First-principles data

Compound; Symmetry; Case; Method; Remark; Result; observed
MoTaS₂Se₂; P3m1; neutral vacant sulfur site (next to 3 Ta), 24-atom cell, from the pure elements; PET-MAD-S 1.6 (machine-learned potential); doubtful: it includes the strain energy of another functional's geometry; formation energy 3.33 eV; -
TaWN2; P3m1; neutral W vacancy, under -1.2% of biaxial strain in the (0001) plane, 36-atom cell, from the pure elements; revTPSS; doubtful: it includes the strain energy of another functional's geometry; formation energy -1.85 eV; -
Mg₂SSe; R3m; -; DFT-r2SCAN; -; "unit-cell edge length a 4.112 Å; lattice parameter c 40.06 Å"; -
Zn₂CdSe₃; P3m1; (11-20)-oriented surface, 6.2 Å film; DFT-PBE; -; surface energy σ 0.29 J/m²; -
Ni₂CoFeB₂; Fmm2; (110)-oriented surface, 5.4 Å film; DFT-PBEsol; -; magnetization M 0.59 μB/atom; -
ZrHfN₂; Pmmn; (001)-oriented surface, 11.0 Å film; PET-OMat-S (machine-learned potential); -; surface energy σ 1.47 J/m²; -
Li₃Na₃Cl₄Br₂; C2/m; -; HSE06@PBE; -; calculated band gap 6.11 eV; -
CV₂; P-3m1; -; DFT-PBEsol; -; volume per atom 10.7 A^3/atom; CV2 (Pbcn): volume 10.99 Å³/atom (diffraction)
CdCaS₂O₈; Amm2; (010)-oriented surface, 3.5 Å film; DFT-PBEsol; -; calculated minimum direct band gap 3.262 eV; -
C₃Si; P-4m2; neutral carbon-on-silicon antisite defect, under +1% of biaxial strain in the (001) plane, 32-atom cell, Si-rich; PBE+D3; doubtful: it includes the strain energy of another functional's geometry; formation energy 0.07 eV; -
Bi₂CoMnSb₂; Pm; -; DFT-PBE; -; "density ρ 9.291 g/cm3; mean NN distance 2.601 Å; unit-cell edge length a 5.812 Å; lattice parameter b 3.548 Å; lattice parameter c 6.719 Å; angle between the a and c axes of the conventional cell 90.02 °"; -
PdSe; P-3m1; neutral selenium-on-palladium antisite defect, 36-atom cell; DFT-r2SCAN; -; "mean outward relaxation of the nearest neighbours around the defect 0.061 Å; maximum host-atom displacement Δr_max 0.094 Å"; -
WTaSe₄; C2/m; sheet, 1 layer; DFT-PBE; -; calculated band gap 0.00 eV; -
Sn₃SiGe₄; P-43m; phosphorus dopant on a germanium site, 6.25% P; DFT-PBE; -; "unit-cell edge length a 6.056 Å; ⟨dNN⟩ (dopant site, 4-fold coordination) 2.594 Å; change in average atomic volume 0.103 %"; -
ZrO₂; -; (100) film, about 8 Å thick; DFT (LDA); -; E_vac − E_CBM 4.14 eV; -
MoWNbC₃; Amm2; (010)-oriented surface, 5.9 Å film; DFT-PBE; -; "mean NN distance 2.101 Å; vertical distance between the film's topmost and bottommost nuclei 4.369 Å; minimum nearest-neighbour distance 2.007 Å"; -
Cd₃SeS₂; Imm2; tellurium dopant on a sulfur site, 1 in 10; DFT (LDA); -; "calculated max. energy gap near EF 0.556 eV; calculated electronic gap between occupied and empty levels 0.556 eV"; -
Ga2AsP; Cm; (010) surface, 5.9 Å film; DFT-PBEsol; -; "mean NN distance 2.357 Å; vertical distance between the film's topmost and bottommost nuclei 4.449 Å; minimum nearest-neighbour distance 2.304 Å"; -
NbTaY₂O₈; C222; -; DFT-PBEsol; -; mean Ta–neighbor distance (6 nearest neighbors) 1.991 Å; -
Nb3Sb; Pm-3n; -; DFT-r2SCAN; -; unit-cell edge length a 5.281 Å; a = 5.26 Å (powder)
NiSb₂Te₄; R-3m; sheet, 1 layer; rev-vdW-DF2; -; work function Φ 4.46 eV; -
NiPdCoFe; Pmmm; -; DFT-PBEsol; -; "unit-cell edge length a 3.561 Å; lattice parameter b 3.580 Å; lattice parameter c 3.691 Å"; -
EuSrSi₂Ge₂; Imm2; -; DFT-r2SCAN; doubtful: it includes the strain energy of another functional's geometry; excess enthalpy over a mechanical mixture of I-4m2 SrEuGe₄ and I-4m2 SrEuSi₄ 15.93 meV/atom; -
Mo₃NbS₈; Pmm2; neutral vacant sulfur site (site 4 of 4), 24-atom cell; DFT-PBE; -; D(E) averaged from about 0.4 eV below to about 0.4 eV above EF 0.342 states/eV per atom; -